Within GGA-PBEsol, AuGaTe₂ (I-42d, tetragonal) is found to have a V/N of 29 Å^3/atom.
WS2 (Pmn21) was studied in r2SCAN+D3(BJ), where its V/N equals 18 Å^3/atom. When WS2 (R3m) is measured, the volume is 17.74 Å³/atom (diffraction).
Within r2SCAN meta-GGA, NaAsS₂ (C2/c, monoclinic) is found to have a V/N of 22 Å^3/atom. Experimentally, NaAsS2 (P21/c) has a volume of 23.13 Å³/atom (diffraction).
ordered Hf₀.₅Ti₁.₅CoAu (Cm, monoclinic) was studied in r2SCAN meta-GGA, where its V/N equals 16 Å^3/atom.
Within PET-MAD-S 1.6 (machine-learned potential), CaYAgS3 (P21/m) is found to have a V/N of 22 Å^3/atom.
V₂Fe₂PtNi₃ (I4mm, tetragonal) was studied in GGA-PBEsol, where its V/N equals 12 Å^3/atom.
LiBS₂ (I-42d, tetragonal) was studied in r2SCAN meta-GGA, where its V/N equals 15 Å^3/atom.
ordered Sc₃BiSe₅.₅S₀.₅ (Pm, monoclinic) was studied in r2SCAN meta-GGA, where its V/N equals 24 Å^3/atom.